Computed values

| Compound | Symmetry | System | Theory | Calculated E_g [eV] | expt. |
|---|---|---|---|---|---|
| Cd1 Li2 Se3 Si1 Te1 | Cm, no. 8 | - | HSE06 | 2.33 | - |
| Ba1 F1 Ga1 Si1 | P4/nmm, no. 129 | lattice fixed to that of BaAlSiF | HSE06 | 0.00 | - |
| Ge1 Ru4 Zr3 | Im3̄m, no. 229 | - | PBEsol | 0.00 | - |
| Au2 Cs4 P1 Sb1 | Amm2, no. 38 | - | HSE06 | 1.58 | - |
| lanthanum oxyselenide (La₂O₂Se) | P3̄m1, no. 164 | under an applied pressure of 2 GPa | HSE06 | 3.42 | - |
| Mo3 Nb2 Ti1 | Cmmm, no. 65 | - | WC | 0.00 | - |
| Pt1 S1 Se3 Zr1 | P3m1, no. 156 | biaxially strained by +0.75% in the (0001) plane | HSE06+D3(BJ) | 0.18 | - |
| chalcostibite copper antimony disulfide | - | +0.5% [001] uniaxial strain | GW (G0W0 from r2SCAN) | 1.16 | unstrained CuSbS2 (Pnma): band gap = 1.4 eV (powder, diffuse reflectance) |
| At2 Cs2 O1 Rb2 | I4/mmm, no. 139 | - | HSE06 | 2.02 | - |
| Al1 H1 K1 P1 | P6₃mc, no. 186 | lattice fixed to that of RbAlPH | DD-RSH-CAM | 3.59 | - |
| Sn5S4Se | R-3m | on the lattice of Pb5S4Se | HISS+SOC | 0.00 | SnS0.8Se0.2 (alloy, orthorhombic, Pnma): smallest direct gap = 1.2 eV (film, UV-Vis transmission) |
| cadmium cyanamide (CdCN₂) | R3̄m, no. 166 | +0.75% [11̄00] uniaxial strain | HSE06@PBE | 3.52 | - |